Calculated properties

MACE-MPA-0+D3(BJ) (machine-learned potential) run on Zn2SnGeO6 (R3) finished: bulk elastic modulus = 193 GPa
GW (G0W0@PBE) run on B1 cesium iodide, +3% (001) biaxial strain finished: calculated lowest direct bandgap = 5.868 eV; vs experiment: unstrained CsI (Pm-3m): band gap 6.2 eV
HSE06@PBE run on ordered In₀.₅Ga₀.₅S, two-dimensional structure, biaxially strained in plane by -3% (remark: doubtful) finished: conduction band minimum below the vacuum level = 3.94 eV
AM05 run on BInSb₂ (Cm, monoclinic) finished: density of electronic states g(E) within roughly 0.2 eV on either side of the Fermi level = 0.404 states/eV per atom
GGA-PBEsol run on sodium chloride (NaCl), in the unit cell of NaBr (remark: without LO-TO splitting) finished: maximum zone-center phonon frequency (no LO-TO splitting) = 98 cm⁻¹; vs experiment: NaCl (Fm-3m): highest zone-centre phonon 164 cm⁻¹ (film, far-infrared transmission)
mBJ run on O₆PbSnSrTi (P4₂/mmc, tetragonal) (remark: doubtful) finished: directional harmonic mean hole mass ⟨1/m_h*⟩⁻¹ = 1.849 m0
HSE run on ordered InTe₀.₅Se₀.₂₅S₀.₂₅ (P3m1, trigonal), -0.5% uniaxial strain parallel to [11-20] (remark: doubtful: the step to a band edge, which was taken from another method's bands, may not hold here) finished: calculated lowest direct bandgap = 0.633 eV
r²SCAN run on BaIn₂ (P4/nmm, tetragonal), -4.5% uniaxial strain parallel to [110] (remark: doubtful) finished: elastic strain energy = 15.00 meV atom⁻¹
DFT-LDA run on MoWS4 (P-6m2), -2% biaxial strain in the (0001) plane finished: calculated energy gap = 0.81 eV; vs experiment: unstrained MoWS4 (alloy, P63/mmc): band gap 1.4 eV (photoluminescence at ambient conditions)
GGA-PBE run on La₂PtSi₆ (Amm2, orthorhombic) finished: mean atomic volume = 20.8 Å^3/atom
GGA-PBEsol run on ScNbO4 (P-4m2) (remark: without LO-TO splitting) finished: maximum zone-center phonon frequency (no LO-TO splitting) = 659 cm⁻¹
vdW-DF-cx run on ordered Ga₀.₅Al₀.₅BN₂ (Amm2, orthorhombic), +2% uniaxial strain parallel to [100] (remark: doubtful) finished: CBM effective mass = 0.67 m0
r²SCAN run on spinel CdS₄Y₂ (Fd-3m, cubic), -3% (001) biaxial strain finished: CBM effective mass = 0.27 m0
GGA-PBEsol run on AgGdOSe (I4₁md, tetragonal) finished: mean atomic volume = 19.0 Å^3/atom
SCAN run on AgAuSn₂ (P3m1, trigonal) finished: calculated energy gap = 0.00 eV
LAK run on Pb₃Sn (Fm-3m, cubic), in the unit cell of ZnPb₃ (remark: doubtful) finished: average band velocity magnitude at E_F = 11.01 10⁵ m/s
GGA-PBEsol run on ordered Cd₀.₈₇₅Hg₀.₁₂₅S (Cm, monoclinic), +1% (010) biaxial strain finished: mean atomic volume = 25.1 Å^3/atom
GGA-PBEsol run on rutile titanium dioxide, -3% (001) biaxial strain finished: lowest ω_opt(Γ) (< 0 if imaginary) = 83.74 cm⁻¹, mean electronic dielectric constant ε_∞ = 8.092, isotropically averaged refractive index n(λ → ∞) = 2.845; vs experiment: unstrained TiO2 (P42/mnm): electronic permittivity 6.34 (average over crystal directions); unstrained TiO2 (rutile, P42/mnm): refractive index 2.903 (at 589 nm, higher of two principal indices)
rev-vdW-DF2 run on SnWTe4 (P-6m2) finished: formation energy from the elements = 0.05 eV per atom
GGA-PBE run on GeTa₂Te (Imm2, orthorhombic), +3% (010) biaxial strain finished: density of electronic states g(E) within roughly 0.2 eV on either side of the Fermi level = 0.247 states/eV per atom, average band velocity magnitude at E_F = 3.941 10⁵ m/s, elastic strain energy = 22.78 meV atom⁻¹, ⟨σ_∥⟩ (tension positive) = 6.008 GPa
GGA-PBE run on tungsten phosphide (WP) (I4₁md, tetragonal) finished: Debye temperature derived from elastic moduli = 427.1 K; vs experiment: WP (Pnma): Debye temperature 472 K (single crystal, calorimetric, low-temperature specific heat)
rigid-ion Morse (force field) run on ordered Ba₀.₅Sr₀.₅TiO₃ (P4/mmm, tetragonal), -1.5% uniaxial strain parallel to [001] finished: lowest ω_opt(Γ) (< 0 if imaginary) = 118.5 cm⁻¹
WC run on ordered Ta₀.₅Nb₀.₅C (P-3m1, trigonal) finished: density of electronic states g(E) within roughly 0.4 eV on either side of the Fermi level = 0.331 states/eV per atom
r²SCAN run on w-boron nitride, -2.25% (0001) biaxial strain finished: mean atomic volume = 5.7 Å^3/atom; vs experiment: unstrained BN (F-43m): volume 5.91 Å³/atom (diffraction)